Calculated properties

In experiments on ZnSe (F-43m), the volume is 22.76 Å³/atom (diffraction). At the r²SCAN+rVV10 level, ZnSe (zinc(II) selenide) in P4/nmm, no. 129 shows a cell volume per atom of 22.3 Å3/atom.